Calculated properties

HSE06 predicts that the (010) surface of Ge2N2O (Cmc21) (8.8 Å film) has a VBM depth below vacuum of 7.4 eV.
MACE-MPA-0 (machine-learned potential) gives a (010) slab of orthorhombic VWSi4 (Cmmm, no. 65) (film thickness 15.6 Å) a specific surface energy of 1.9 J/m².
revPBE gives a (101) slab of phi-AgIn2 (film thickness 4.3 Å) (remark: doubtful: it includes the strain energy of another functional's geometry) a specific surface energy of 0.4 J/m².
PBEsol gives SnCdSeTe (R3m) an electronic DOS in a window of about ±0.4 eV centered on the Fermi energy of 0.206 states/eV per atom.
SevenNet-l3i5+D3(BJ) (machine-learned potential) predicts that tetragonal ordered Hf0.5Zr0.5GeO4 (I-4m2, no. 119) has a K_0 of 205 GPa.
r2SCAN gives a (001) slab of orthorhombic YSc2N3 (Cmcm, no. 63) (film thickness 4.7 Å) a calculated minimum direct band gap of 1.054 eV.
PBEsol predicts that AlGa2BP4 (P-42m) has a ΔH_f of -0.3 eV per atom.
PET-MAD-S 1.6 (machine-learned potential) predicts that hexagonal Ge3Sn3P5N3 (P-6, no. 174) has an elastic constant C44 of 21.53 GPa and a highest Γ-point phonon frequency of the simulation cell of 614.8 cm-1.
PBE gives CrB-type YSi (Cmcm) an electronic DOS in a window of about ±0.2 eV centered on the Fermi energy of 0.532 states/eV per atom and a mean Fermi speed of 4.339 10⁵ m/s.
HSEsol gives a (100) slab of monoclinic ordered Sc0.8In0.2N (C2/m, no. 12) (film thickness 18.4 Å) an EA of 3.2 eV.
MACE-MPA-0 (machine-learned potential) gives a neutral B vacancy in W2B (I4/mcm) (24-atom cell, W-rich) a formation energy E_f of 1.0 eV.
PBEsol predicts that a (100) slab of monoclinic ordered In0.6Ga0.4Sb (C2, no. 5) (film thickness 5.0 Å) has a work function Φ of 4.1 eV.
r2SCAN predicts that a (010) slab of monoclinic lanthanum lutetium oxide (P21/m, no. 11) (film thickness 5.6 Å) has a specific surface energy of 1.3 J/m².
r2SCAN gives an ultrathin sheet of orthorhombic ordered WSe1.5Te0.5 (Pmn21, no. 31) (1-layer slab) (remark: doubtful: it includes the strain energy of another functional's geometry) a ΔH_f of -0.5 eV per atom.
GFN1-xTB (tight binding) gives cubic ordered PbTe0.25Se0.75 (Pm-3m, no. 221) an energy relative to the composition-weighted average of PbSe and PbTe in their Fm-3m forms of 33.23 meV/atom.
r2SCAN gives Ge substituting for P in Al2NP (R3m) (7.69% Ge) (remark: doubtful) a total magnetization of the cell of 0.969 μB.
PBE+D3(BJ) predicts that monoclinic Hf2TaS2Se4 (Cm, no. 8) has a ΔH_f of -1.2 eV per atom.
r2SCAN gives the (110) surface of zinc-blende ScN (F-43m) (5.1 Å film) a specific surface energy of 1.8 J/m².
PBE gives a film, in (0001) orientation, of aluminum (about 12 Å thick, with germanium in place of the outermost aluminum) (remark: doubtful) an electronic DOS in a window of about ±0.2 eV centered on the Fermi energy of 0.409 states/eV per atom.
PBE gives Cu replacing Ag (next to 12 Ag) in cubic LiAg7 (Fm-3m, no. 225) (on 1 of 28 sublattice sites) (remark: doubtful: it includes the strain energy of another functional's geometry) a substitution energy E_sub of 0.2 eV.
PBEsol predicts that Sb replacing Te in cubic Hg3Te2Br2 (I213, no. 199) (on 1 of 8 sublattice sites) has a lattice parameter a of 9.681 Å, a mean dopant–neighbour distance over the 3 closest atoms of 2.691 Å and a relative variation of the volume per atom of 1.950 %.
PBE predicts that orthorhombic HfTaTi2O8 (Cmm2, no. 35) has a calculated band gap of 0.0 eV.
PBEsol predicts that AlCl3 (Pm-3m) has a volume per atom of 25 Å³ per atom. Experimentally, AlCl3 (C2/m) has a volume of 22.09 Å³/atom (diffraction).
r2SCAN predicts that Ba2IrO4 (I4/mmm) has an electronic DOS in a window of about ±0.4 eV centered on the Fermi energy of 0.428 states/eV per atom.
PBE gives a (11-20) slab of trigonal strontium disilicide (P-3m1, no. 164) (film thickness 9.9 Å) (remark: doubtful: it includes the strain energy of another functional's geometry) a specific surface energy of 0.5 J/m².
LDA gives an ultrathin sheet of monoclinic TiSnSe4 (P2/m, no. 10) (1-layer slab) a work function Φ of 5.8 eV.
PET-OMAD-S+D3(BJ) (machine-learned potential) gives an ultrathin sheet of rhombohedral bismuth telluride (R-3m, no. 166) (1-layer slab) a ΔH_f of -0.1 eV per atom.
HSE06 gives rhombohedral GeTiO3 (R-3, no. 148) a calculated minimum direct band gap of 2.346 eV.
PBEsol predicts that a (10-10) slab of trigonal Nb2N3 (P-3m1, no. 164) (film thickness 5.2 Å) has a work function Φ of 3.9 eV.
MACE-MPA-0 (machine-learned potential) gives Pb replacing Al in monoclinic ordered WAl0.5Ga0.5B (C2, no. 5) (on 1 of 5 sublattice sites) a substitution energy E_sub of 3.4 eV.
PBEsol gives the (001) surface of HfMo2Si6 (C222) (19.5 Å film) an electronic DOS in a window of about ±0.2 eV centered on the Fermi energy of 0.379 states/eV per atom.
PBE predicts that a (100) slab of monoclinic Al2Cu (C2/m, no. 12) (film thickness 6.7 Å) has a work function Φ of 4.2 eV.